Cu7S4 (Pnma): theory against experiment

### Density
| source | value | notes |
|---|---|---|
| lab | 5.68 g/cm³ | anilite, calculated from X-ray cell |
| r2SCAN+rVV10 | 5.78 g/cm³ | calculated |
| r²SCAN | 5.7 g/cm³ | calculated |
| HSE | 5.54 g/cm³ | calculated |

### Volume
| source | value | notes |
|---|---|---|
| lab | 15.48 Å³/atom | diffraction |
| r2SCAN+rVV10 | 14.96 Å³/atom | calculated |
| r²SCAN | 15.19 Å³/atom | calculated |
| HSE | 15.62 Å³/atom | calculated |